Co2AlPb2 (P-3m1) by r2SCAN meta-GGA -> DOS within ~0.2 eV of EF 0.886 states/eV per atom, Hill-averaged shear modulus GH 13.30 GPa, VRH-averaged elastic modulus E 36.66 GPa, c11 140.3 GPa, c12 55.55 GPa, c13 25.20 GPa
Au2In2SnSb (R3m, No. 160) by HSE06 hybrid DFT -> c33 94.69 GPa, c44 10.67 GPa, Poisson's ratio (Hill) 0.408, longitudinal acoustic velocity (polycrystalline average) 3.032 km s⁻¹, transverse acoustic velocity vT in polycrystalline form 1.198 km s⁻¹, Debye temperature from elastic constants 138.5 K
MnIr2Zn (R-3m) by GGA-PBEsol -> formation energy from the elements -0.2 eV atom⁻¹
La6PAs5 (C2/m) by BLYP -> DOS within ~0.4 eV of EF 0.142 states/eV per atom
Ca2CrAs3 (P-1, No. 2) by DFT-LDA -> DOS within ~0.4 eV of EF 0.491 states/eV per atom
M-type lutetium orthotantalate by HSE06 hybrid DFT -> mean atomic volume 12 Å3/atom; vs lab value: LuTaO4 (P2/c): volume 11.92 Å³/atom (diffraction)
Ca2HfTi3Ir4 (C222, No. 21) by GGA-PBEsol -> mean atomic volume 20 Å3/atom
ordered MnAl1.5Ga1.5 (C222, No. 21), +2.4% biaxial strain in the (001) plane by DFT-LDA -> magnetic moment per atom 0.5 μB/atom